- Li3SbSe3 (space group #148): LAK computed band gap 2.1 eV
- Ru2PtNi2Al5 (space group #123): r2SCAN computed band gap 0.0 eV
- MoSeTe (space group #186), nanosheet, 3-layer-thick film: HSE06@PBE (remark: doubtful: the step to a band edge, which was taken from another method's bands, may not hold here) computed band gap 0.7 eV
- ordered W0.5Mo0.5Te2 (space group #51): HSE06@PBE computed band gap 1.1 eV
- MgAg(11-20) surface (space group #166), thickness t = 8.9 Å: LDA computed band gap 0.0 eV [observed: bulk MgAg (Pm-3m): band gap 0 eV (metallic, no gap)]
- α-quartz GeO2 (space group #152): HSE06@PBE computed band gap 5.3 eV [observed: band gap 6.6 eV (hexagonal, quartz type)]
- In2GaPSb2 (space group #44): PBE computed band gap 0.0 eV
- vacancy-ordered double perovskite Cs2TeCl6(111) surface, thickness t = 12.5 Å: PBE computed band gap 2.8 eV [observed: bulk Cs2TeCl6 (Fm-3m): optical gap 3.15 eV (powder, 300 K, UV-vis absorption)]
- ordered Hf0.25Zr0.75(0001) surface (space group #194), thickness t = 7.6 Å: revPBE computed band gap 0.0 eV
- Ta4InTe4Se4 (space group F-43m): PBE computed band gap 0.0 eV
- alpha-cristobalite SiO2(001) surface, thickness t = 5.3 Å: TPSS computed band gap 3.7 eV [observed: bulk SiO2 (hexagonal, P3121): band gap 8.9 eV (direct)]
- alpha-NaS(10-10) surface, thickness t = 4.4 Å: PBE0@PBE computed band gap 3.0 eV
- GeSe, nanosheet: HSE06 computed band gap 1.2 eV
- Zn10S6TeSe3 (space group #1): PBE computed band gap 1.7 eV
- thortveitite-type Cd2As2O7: PBEsol computed band gap 1.6 eV
- GeSi2N4 (space group P21/m), (010) surface, 4.4 Å film: PBE+D3(BJ) computed band gap 0.7 eV
- In2BAlN4 (space group I-4), (100) surface, 11.4 Å film: PBEsol computed band gap 0.4 eV
- ordered GaAs0.5Sb0.5 (space group #156): HSE06+D4 computed band gap 0.0 eV [observed: GaAs0.5Sb0.5 (alloy, F-43m): band gap 0.81 eV]
- Bi2Sb2S3Te3 (space group #8): r2SCAN computed band gap 0.4 eV
- beta-Y2Si2O7(110) surface, thickness t = 16.3 Å: PBE0@PBE computed band gap 6.7 eV
- ZrSiO4 (space group I41/amd), (110) surface, 4.7 Å film: r2SCAN computed band gap 4.4 eV [observed: bulk ZrSiO4 (body-centred tetragonal, I41/amd): band gap 6.5 eV (approximate)]
- ordered Na0.75Li0.25S(11-20) surface (space group #187), thickness t = 4.3 Å: PBEsol computed band gap 1.6 eV
- ordered PtSe1.5Te0.5 (space group #156): LDA computed band gap 0.0 eV
- monoclinic InGaO3 (space group C2/m), (100) surface, 12.7 Å film: LDA computed band gap 1.7 eV [observed: bulk InGaO3 (β-Ga2O3 type, C2/m): band gap 3.3 eV (approximate)]